{"compound": "La1 Na1 O2 (0 0 1) surface", "space_group": "I4_1/amd, No. 141", "system": "5.7 Å thick film", "method": "GGA-PBEsol", "E_vac − E_CBM [eV]": 1.2}
{"compound": "CuPt-type In0.5Ga0.5As (11-20) surface", "system": "6.3 Å thick film", "method": "GGA-PBE", "E_vac − E_CBM [eV]": 4.5}
{"compound": "Bi3 Sb1 Se3 Te3", "system": "nanosheet", "method": "GGA-PBEsol", "E_vac − E_CBM [eV]": 4.9}
{"compound": "C1 Ca1 F1 K1 O3 (11-20) surface", "space_group": "P-6m2, No. 187", "system": "7.7 Å thick film", "method": "vdW-DF-cx", "E_vac − E_CBM [eV]": 1.4}
{"compound": "Hg6 Se1 Te5 (0 1 0) surface", "space_group": "Cm, No. 8", "system": "13.7 Å thick film", "method": "GGA-PBEsol", "E_vac − E_CBM [eV]": 4.6}
{"compound": "2H-WS2", "system": "nanosheet, 1-layer", "method": "LDA", "E_vac − E_CBM [eV]": 4.0, "experiment": "WS2 (R3m): electron affinity = 3.62 eV (film, 1 layer, inverse photoemission with UPS)"}
{"compound": "ordered In0.5Ga0.5S", "space_group": "P6_3mc, No. 186", "system": "nanosheet, 4 layers thick", "method": "rVV10", "remark": "doubtful", "E_vac − E_CBM [eV]": 5.7}
{"compound": "Ba3 Ga1 N3", "system": "(0001)-oriented slab, about 8 Å thick, orientation given in the ordered crystal's axes, with scandium in place of the outermost gallium", "method": "r²SCAN", "E_vac − E_CBM [eV]": 1.8}
{"compound": "ordered W0.5Mo0.5Se2", "space_group": "Pmmn, No. 59", "system": "nanosheet, 1-layer", "method": "HSEsol", "E_vac − E_CBM [eV]": 3.6}
{"compound": "Hg1 S1 Te1 Zn1 (11-20) surface", "space_group": "P3m1, No. 156", "system": "8.6 Å thick film", "method": "PBE+D3", "E_vac − E_CBM [eV]": 4.1}
{"compound": "gamma-InSe", "space_group": "R3m", "system": "sheet, 3 layers", "method": "HSE06@PBE", "E_vac − E_CBM [eV]": 4.5, "experiment": "InSe (layered, R3m): electron affinity = 4.45 eV (few layers)"}
{"compound": "Se4 Sn1 Ti1 (1 1 0) surface", "space_group": "Imma, No. 74", "system": "7.8 Å thick film", "method": "GGA-PBEsol", "E_vac − E_CBM [eV]": 5.5}
{"compound": "Al1 Ga2 N3 (11-20) surface", "space_group": "P3m1, No. 156", "system": "7.9 Å thick film", "method": "PBE0@PBE", "E_vac − E_CBM [eV]": 3.2}
{"compound": "chalcopyrite CdSnAs2", "space_group": "I-42d", "system": "(110) surface, 4.3 Å film", "method": "GGA-PBE", "E_vac − E_CBM [eV]": 4.1, "experiment": "CdSnAs2 (I-42d): electron affinity = 4.9 eV"}
{"compound": "AlH3", "space_group": "Pnnm", "system": "(010) surface, 11.0 Å film", "method": "GGA-PBEsol", "E_vac − E_CBM [eV]": 3.5}
{"compound": "Ga4AlP5", "space_group": "I-4m2", "system": "(100) surface, 7.7 Å film", "method": "r²SCAN", "E_vac − E_CBM [eV]": 4.2}